DFT results

## BaAgGe3 in I4mm
PET-OMAD-S (machine-learned potential) results
elastic stiffness constant C44: 35.62 GPa
isotropic Poisson ratio (VRH): 0.308
v_L (polycrystal): 3.728 km/s
speed of sound (shear waves, polycrystal): 1.963 km/s
θ_D from elastic constants: 231.9 K

## VIrMn in P63/mmc
PBEsol+DMFT results
largest long-lived d-shell local moment in the paramagnetic state: 0.574 Bohr magnetons
largest instantaneous d-shell magnetic moment: 2.088 Bohr magnetons
quasiparticle mass enhancement: 1.445

## ZrNbAl6 in Cmmm
r2SCAN-L results
electronic DOS in a window of about ±0.2 eV centered on the Fermi energy: 0.269 states/eV per atom

## galena (lead(II) sulfide) in Fm-3m, biaxial ε_∥ = -1%, (111) plane
WC results
volume: 25.8 Å³/atom
observed: unstrained PbS (Fm-3m): volume 26.15 Å³/atom (diffraction)

## Ca2SSe in R-3m, +1.5% biaxial strain in the (0001) plane
HSE06 results
computed direct band gap: 4.089 eV

## cubic perovskite barium metasilicate
GGA-PBEsol results
remark: without LO-TO splitting
ω_max(Γ): 508 cm^-1

## ordered WS1.5Te0.5 in P3m1, ε = +2% along [11-20], all other strain components zero
r2SCAN+D3(BJ) results
frequency of the lowest Γ-point optical mode (negative values denote imaginary frequencies): 23.55 cm^-1

## CsCaP in P4/nmm, biaxial ε_∥ = -1%, (001) plane
r²SCAN results
remark: without LO-TO splitting
ω_max(Γ): 249 cm^-1

## InSnSb in P63mc, -1.2% uniaxial strain along [0001]
mBEEF results
volume: 29.2 Å³/atom

## V2Ni2PtPd in Pmm2, biaxial ε_∥ = -1%, (100) plane
GGA-PBEsol results
frequency of the lowest Γ-point optical mode (negative values denote imaginary frequencies): 81.15 cm^-1

## Zr2Pt2AlSb in I-42d, on the lattice of Zr2Ni2AlSb
DSH results
computed band gap: 1.40 eV

## Ge2Sn4SiC in Amm2, +0.8% strain applied along the [100] axis
GGA-PBEsol results
electronic DOS in a window of about ±0.2 eV centered on the Fermi energy: 0.222 states/eV per atom
total energy per atom referenced to zero strain: 0.299 meV atom⁻¹
uniaxial stress (tension positive): 0.487 GPa

## CSi3 in P2/m
r²SCAN results
volume: 13.6 Å³/atom

## TaNbCN in R3m
r²SCAN results
formation energy per atom: -0.96 eV/atom

## Na3Li3TePo2 in Imm2, +0.75% strain applied along the [001] axis
HSE06 results
computed direct band gap: 2.499 eV

## GeBi4Te7 in P-3m1, shear strain of +4.5% between the [1-100] and [0001] directions
HSE06 results
computed direct band gap: 0.914 eV
observed: unstrained GeBi4Te7 (layered, alternating Bi2Te3 quintuple and GeBi2Te4 septuple layers, PbBi4Te7 type, P-3m1): band gap 0.17 eV (single crystal, 23 K, ARPES)

## TiCuAl3 in P3m1
GGA-PBEsol results
remark: without LO-TO splitting
ω_max(Γ): 368 cm^-1

## LiTiRuBi in F-43m
GGA-PBEsol results
remark: doubtful
ε_∞ (isotropic average): 23.27
zero-frequency electronic refractive index (directional average): 4.824

## KTlIn2Cl4 in P2/m, constrained to the RbTlIn2Cl4 lattice
r²SCAN results
computed direct band gap: 2.412 eV

## VMoTaO6 in P42nm
AM05 results
remark: not the ground state; doubtful: it includes the strain energy of another functional's geometry
formation energy per atom: -2.35 eV/atom

## Mg2CuInS4 in I-42m
PET-MAD-S 1.6 (machine-learned potential) results
Hill shear modulus: 22.19 GPa
E_Hill: 59.57 GPa
elastic stiffness constant C11: 78.21 GPa
elastic stiffness constant C12: 54.85 GPa
elastic stiffness constant C13: 55.14 GPa
elastic stiffness constant C33: 80.57 GPa

## GaAl5PAs5 in P3m1
GW (G0W0 from r2SCAN) results
computed band gap: 2.18 eV

## InGa2AlAs4 in Pmm2, biaxial ε_∥ = +1.6%, (100) plane
GGA-PBEsol results
volume: 24.5 Å³/atom

## CuInTe2 (copper indium telluride) in I-42d
revM06 results
computed direct band gap: 2.508 eV
observed: band gap 0.96 eV (approximate)

## NaCuO in I4/mmm
r²SCAN results
remark: without LO-TO splitting
ω_max(Γ): 605 cm^-1

## LaPtP in P63/mmc
r²SCAN results
electronic DOS in a window of about ±0.2 eV centered on the Fermi energy: 0.333 states/eV per atom
Drude plasma energy ħω_p averaged over directions: 2.685 eV
ω_p (basal plane): 3.041 eV
Drude ħω_p (c-axis component): 1.768 eV
bulk resistivity × MFP, directional mean: 32.89 10⁻¹⁶ Ω m²
basal-plane ρλ: 26.64 10⁻¹⁶ Ω m²

## InBi in P4/nmm
r²SCAN results
remark: doubtful: it relaxed to a cell whose proportions differ from the given one's by over 8%
volume: 31.6 Å³/atom
observed: volume 29.88 Å³/atom (diffraction)

## BaEu4La in P4/mmm
GGA-PBEsol results
elastic stiffness constant C13: 12.92 GPa
elastic stiffness constant C33: 23.77 GPa
elastic stiffness constant C44: 15.32 GPa
largest on-site spin moment: 7.299 Bohr magnetons
isotropic Poisson ratio (VRH): 0.248
v_L (polycrystal): 2.183 km/s

## Nb2IrPt5 in I4/mmm, -1% strain applied along the [100] axis
BEEF-vdW results
computed band gap: 0.00 eV

## TaTi2SiC4 in P3m1, -0.8% uniaxial strain along [0001]
OFR2 results
volume: 12.6 Å³/atom

## Mg2ZrN2 in P-3m1
GGA-PBEsol results
remark: without LO-TO splitting
ω_max(Γ): 482 cm^-1

## SrGeF6 in R-3
HSE06 results
remark: without LO-TO splitting
ω_max(Γ): 655 cm^-1